Task: estimate the r2SCAN result for Co4HfZrSi4 (C2/m) (-1% biaxial strain in the (010) plane).
Answer: lattice constant a 10.17 Å, length of lattice vector b 3.736 Å, lattice parameter c 7.343 Å, mass per unit volume 7.886 g/cm^3, nearest-neighbor distance averaged over all atoms 2.335 Å and smallest first-neighbour distance of zirconium 2.865 Å

Q: What does PBEsol give for NiAs-type titanium arsenide ((0001) plane strained biaxially by -0.8%)?
A: The lattice constant a is 3.583 Å, the lattice parameter c is 6.122 Å, the mass per unit volume is 5.992 g/cm^3, the nearest-neighbor distance averaged over all atoms is 2.573 Å, the smallest first-neighbour distance of arsenic is 2.573 Å and the maximum first-shell As–neighbour separation r_max is 2.573 Å.
In experiments on unstrained TiAs (β, NiAs type, P63/mmc), a = 3.64, c = 6.15 Å.

Task: estimate the PBEsol result for copper(I) sulfide (Pn-3m).
Answer: lattice constant a 4.872 Å, mass per unit volume 4.572 g/cm^3 and nearest-neighbor distance averaged over all atoms 2.109 Å
Experimentally, Cu2S (phase not stated) has a density of 5.6 g/cm³ (293 to 298 K).

Task: estimate the r2SCAN result for ScPb₂NbO₆ (scandium lead niobium oxide) (Pmm2) (-1.6% axial strain in the [010] direction).
Answer: lattice constant a 4.021 Å, length of lattice vector b 7.959 Å, mass per unit volume 7.741 g/cm^3, nearest-neighbor distance averaged over all atoms 2.035 Å, maximum first-shell Nb–neighbour separation r_max 2.037 Å and average transverse strain 0.750 %

Q: What does PBE+D3(BJ) give for rutile tin dioxide (P4₂/mnm) (external pressure of 8 GPa)?
A: The lattice constant a is 4.719 Å, the lattice parameter c is 3.211 Å, the mass per unit volume is 7.000 g/cm^3, the nearest-neighbor distance averaged over all atoms is 2.040 Å and the Sn-site bond length averaged over the 6 nearest neighbours is 2.056 Å.
When SnO2 (cassiterite, P42/mnm) at ambient pressure is measured, the density is 6.99 g/cm³ (pure material). When SnO2 (rutile, P42/mnm) at ambient pressure is measured, a = 4.74, c = 3.19 Å.

Task: estimate the PBE+D3(BJ) result for TiPb₂S₆ (titanium lead sulfide) (P-3m1) ((0001) plane strained biaxially by -1.5%).
Answer: lattice constant a 3.628 Å, lattice parameter c 17.07 Å, mass per unit volume 5.587 g/cm^3, nearest-neighbor distance averaged over all atoms 2.587 Å, smallest first-neighbour distance of lead 2.644 Å and maximum first-shell Pb–neighbour separation r_max 2.647 Å

Task: estimate the PBEsol result for PbBi₅ intermetallic (P-62m) (external pressure of 6 GPa).
Answer: lattice constant a 5.933 Å, lattice parameter c 5.436 Å, mass per unit volume 12.55 g/cm^3, nearest-neighbor distance averaged over all atoms 3.361 Å, smallest first-neighbour distance of lead 3.363 Å and maximum first-shell Pb–neighbour separation r_max 3.425 Å

Task: estimate the PBEsol result for CaTi2Pb2 (P4/nmm) (at 4 GPa).
Answer: lattice constant a 4.321 Å, lattice parameter c 12.70 Å, mass per unit volume 7.705 g/cm^3, nearest-neighbor distance averaged over all atoms 2.858 Å, smallest first-neighbour distance of titanium 2.675 Å and maximum first-shell Ti–neighbour separation r_max 3.055 Å

Task: estimate the PBEsol result for MnFe₂Pt₄Ni₅ intermetallic (Pmmm).
Answer: lattice constant a 3.640 Å, length of lattice vector b 3.703 Å, lattice parameter c 11.07 Å, mass per unit volume 13.81 g/cm^3 and nearest-neighbor distance averaged over all atoms 2.551 Å

Task: estimate the PBEsol result for Sc₂PbS₄ (scandium lead sulfide) (Pnma) ((001) plane strained biaxially by +2.4%).
Answer: lattice constant a 11.86 Å, length of lattice vector b 3.818 Å, lattice parameter c 13.32 Å, mass per unit volume 4.683 g/cm^3, nearest-neighbor distance averaged over all atoms 2.613 Å and smallest first-neighbour distance of sulfur 2.515 Å
Experimentally, Sc2PbS4 (Pnma) has a = 11.659, b = 3.753, c = 13.693 Å (diffraction, on the paper's own axes). Experimentally, unstrained Sc2PbS4 (orthorhombic) has a density of 4.711 g/cm³ (X-ray density).

Task: estimate the r2SCAN result for rock salt lanthanum monotelluride.
Answer: lattice constant a 6.491 Å, mass per unit volume 6.473 g/cm^3, nearest-neighbor distance averaged over all atoms 3.246 Å and shortest La nearest-neighbor distance 3.246 Å
When it is measured, a = 6.429 Å (NaCl type) and the density is 6.68 g/cm³ (cubic, theoretical density).

Task: estimate the PBE result for CuGaSeTe (Cc) ((100) plane strained biaxially by -1%).
Answer: lattice constant a 8.338 Å, length of lattice vector b 8.246 Å, lattice parameter c 7.085 Å, mass per unit volume 5.628 g/cm^3, nearest-neighbor distance averaged over all atoms 2.480 Å and smallest first-neighbour distance of copper 2.431 Å